Calculated properties

1. LiAsF$_6$·3H$_2$O (No. 186): r²SCAN+rVV10 (remark: without LO-TO splitting) top zone-centre optical mode 3805 1/cm
2. CuGa5Se8 (P-42m): r2SCAN (remark: without LO-TO splitting) top zone-centre optical mode 286 1/cm
3. SrVTeO6 (P312): r2SCAN (remark: without LO-TO splitting) top zone-centre optical mode 690 1/cm
4. Fe$_6$ScGe$_4$ (No. 166): r2SCAN (remark: without LO-TO splitting) top zone-centre optical mode 327 1/cm
5. TiCrNiS$_4$ (No. 74): r2SCAN (remark: without LO-TO splitting) top zone-centre optical mode 397 1/cm
6. silver bismuth tungstate (No. 12): r2SCAN (remark: has imaginary modes; without LO-TO splitting) top zone-centre optical mode 914 1/cm
7. V$_2$Cr$_4$O$_9$ (No. 165): r²SCAN+U (remark: without LO-TO splitting) top zone-centre optical mode 701 1/cm
8. Mg$_3$SeO$_6$ (No. 148): r2SCAN (remark: without LO-TO splitting) top zone-centre optical mode 772 1/cm
9. calcium hafnate (No. 140): r2SCAN (remark: has imaginary modes; without LO-TO splitting) top zone-centre optical mode 851 1/cm
10. silver cyanate (No. 11): r²SCAN+rVV10 (remark: without LO-TO splitting) top zone-centre optical mode 2238 1/cm [expt.: highest zone-centre phonon = 2152 cm⁻¹ (powder, FT-IR absorption)]
11. Heusler InZrNi$_2$: r2SCAN (remark: without LO-TO splitting) top zone-centre optical mode 202 1/cm
12. descloizite (lead zinc vanadate hydroxide): r2SCAN (remark: has imaginary modes; without LO-TO splitting) top zone-centre optical mode 3405 1/cm
13. AlNiF$_5$ (No. 71): r²SCAN+U (remark: without LO-TO splitting) top zone-centre optical mode 795 1/cm
14. B2 potassium iodide: r²SCAN+rVV10 (remark: without LO-TO splitting) top zone-centre optical mode 85 1/cm [expt.: KI (Fm-3m): highest zone-centre phonon = 101 cm⁻¹ (film, far-infrared transmission)]
15. AsS$_2$ (No. 5): r²SCAN+rVV10 (remark: without LO-TO splitting) top zone-centre optical mode 493 1/cm
16. wurtzite cadmium sulphide: r²SCAN+rVV10 (remark: without LO-TO splitting) top zone-centre optical mode 300 1/cm [expt.: CdS (F-43m): highest zone-centre phonon = 246 cm⁻¹ (film, 4.1 nm, 100 K, in situ resonant Raman)]